| formula | symmetry | system | theory | remark | result | expt. |
|---|---|---|---|---|---|---|
| SrV2O6 | C2/m, No. 12 | at 6 GPa | DD-r2SCANH | - | computed smallest direct gap 4.666 eV | - |
| TaVCr4Ga2 | I4/mmm, No. 139 | - | PBEsol | doubtful | lowest Γ-point phonon frequency excluding acoustic modes (imaginary reported as negative) 37.87 cm^-1 | - |
| Ba3Sr3P3ICl2 | Cm, No. 8 | -3.6% biaxial strain parallel to (001) | PET-OMat-S (machine-learned potential) | without LO-TO splitting | highest phonon wavenumber at q = 0 (without LO–TO splitting) 255 cm^-1 | - |
| Ag2AuSn2 | P3m1 | - | PBEsol | - | ΔH_f -0.01 eV/atom | - |
| HgGaAsS | R3m, No. 160 | - | PBEsol | without LO-TO splitting | highest phonon wavenumber at q = 0 (without LO–TO splitting) 317 cm^-1 | - |
| TiMoSi3C5 | P3m1, No. 156 | +2% biaxial strain parallel to (0001) | HSE06 | - | DOS near E_F (about ±0.2 eV) 0.205 states/eV per atom | - |
| AuNCO | Cmcm, No. 63 | - | r2SCAN+D3(BJ) | - | average volume per atom 15.1 Å³/atom | - |
| Mg2TiZn6 | P6/mmm | - | vdW-DF | - | DOS near E_F (about ±0.2 eV) 0.550 states/eV per atom | - |
| Ag2SnPbBr6 | Cm, No. 8 | +1% biaxial strain parallel to (001) | HSE06 | - | computed VBM–CBM gap 3.58 eV | - |
| V2PdSi2 | Immm | on the lattice of Ti2PdSi2 | HSE03 | without LO-TO splitting | highest phonon wavenumber at q = 0 (without LO–TO splitting) 478 cm^-1 | - |
| CsCl-type RuSi | Pm-3m, No. 221 | - | PBEsol+DMFT | - | maximum PM-phase persistent d-shell moment 0.000 μB; largest instantaneous d-shell magnetic moment 1.397 μB; quasiparticle mass enhancement 1.059 | - |
| BaAg2Ge2 | I4/mmm | - | PET-OMAD-S (machine-learned potential) | - | ΔH_f -0.36 eV/atom | - |
| Lu2SbTe | P4/mmm, No. 123 | - | WC | - | ΔH_f -1.13 eV/atom | - |
| Al2Ga2P2BiSb | Pmm2, No. 25 | - | HISS | - | computed VBM–CBM gap 0.91 eV | - |
| rhombohedral Ca3SiO5 | R3m | -0.5% uniaxial strain along [0001] | r²SCAN | - | mean transverse strain ε_trans 0.106 % | - |
| LaAlO3 | P6_3/mmc, No. 194 | - | r2SCAN+D3(BJ) | - | average volume per atom 13.4 Å³/atom | LaAlO3 (Pm-3m): volume = 11.08 Å³/atom (diffraction) |
| orthorhombic CrB | - | - | CHGNet 0.3.0 (machine-learned potential) | - | average volume per atom 8.3 Å³/atom | volume = 8.55 Å³/atom (diffraction) |
| B4P2AsSb | P-4m2, No. 115 | uniaxial strain ∥ [001]: -4.5% | GFN1-xTB (tight binding) | - | average volume per atom 13.0 Å³/atom | - |
| kotulskite (PdTe) | P6_3/mmc, No. 194 | uniaxially strained by +2.4% along [1-100], zero transverse strain | r²SCAN | doubtful | mean Fermi speed 5.696 10⁵ m/s | - |
| TiTa2Mo | Immm, No. 71 | - | HSE06 | - | average volume per atom 17.1 Å³/atom | - |
| TiZnAl | P-6m2 | on the lattice of TiZnGa | SevenNet-l3i5 (machine-learned potential) | without LO-TO splitting | highest phonon wavenumber at q = 0 (without LO–TO splitting) 365 cm^-1 | - |
| Al4NP2Sb | P3m1, No. 156 | - | HSE06 | - | ΔH_f -0.42 eV/atom | - |
| full-Heusler TiFe2Ge | Fm-3m | - | MACE-MPA-0 (machine-learned potential) | - | average volume per atom 12.0 Å³/atom | - |
| CrCdGaF6 | P312 | - | LDA | doubtful: it relaxed to a cell whose proportions differ from the given one's by over 8% | harmonic average of the effective mass of holes over crystal directions 1.777 m_0; highest spin magnetic moment among all atomic sites 2.949 μB | - |
| ordered Hf0.5Zr1.5Zn | P4mm, No. 99 | - | r2SCAN+rVV10 | - | ΔH_f -0.20 eV/atom | - |
| Al4PN3 | P-43m, No. 215 | - | LAK | - | ΔH_f -1.08 eV/atom | - |
| BaTaN2 | R-3m | - | HSE06 | - | computed VBM–CBM gap 0.00 eV | - |
| RhCuAg3 | Cm, No. 8 | - | PBEsol | - | aggregate compressional wave velocity V_P 4.366 km s⁻¹; transverse sound velocity v_t of the polycrystalline aggregate 1.971 km s⁻¹; Debye characteristic temperature from elastic data 268.4 K | - |
| ordered In0.5Al0.5P | R3m, No. 160 | +1% biaxial strain parallel to (11-20) | PBEsol | without LO-TO splitting | highest phonon wavenumber at q = 0 (without LO–TO splitting) 429 cm^-1 | - |
| marcasite-type FeSe2 | - | +1% biaxial strain parallel to (010) | PBEsol | - | lowest Γ-point phonon frequency excluding acoustic modes (imaginary reported as negative) 147.8 cm^-1; mean phonon thermal conductivity κ_ph at a temperature of 300 K 26.56 W/(m·K); κ_l,avg (300 K, no isotope scattering) 31.38 W/(m·K) | unstrained FeSe2 (Pnnm): thermal conductivity = 7.96 W/(m K) (polycrystal, 99.7% dense, 300 K, less the electrons' part, laser flash) |
| Ag2CdGeTeSe3 | Cm, No. 8 | - | PBEsol | - | incompressibility 51 GPa | - |
| Hf3TaRh4 | Cm | - | r²SCAN | - | DOS near E_F (about ±0.4 eV) 0.582 states/eV per atom; Voigt–Reuss–Hill shear modulus 41.63 GPa; polycrystalline Young's modulus (Hill) 116.5 GPa; highest Γ-point phonon frequency of the simulation cell 206.5 cm^-1; E_mix (ref. TaRh and HfRh, both P21/m) 14.06 meV/atom; isotropic Poisson ratio (VRH) 0.399 | - |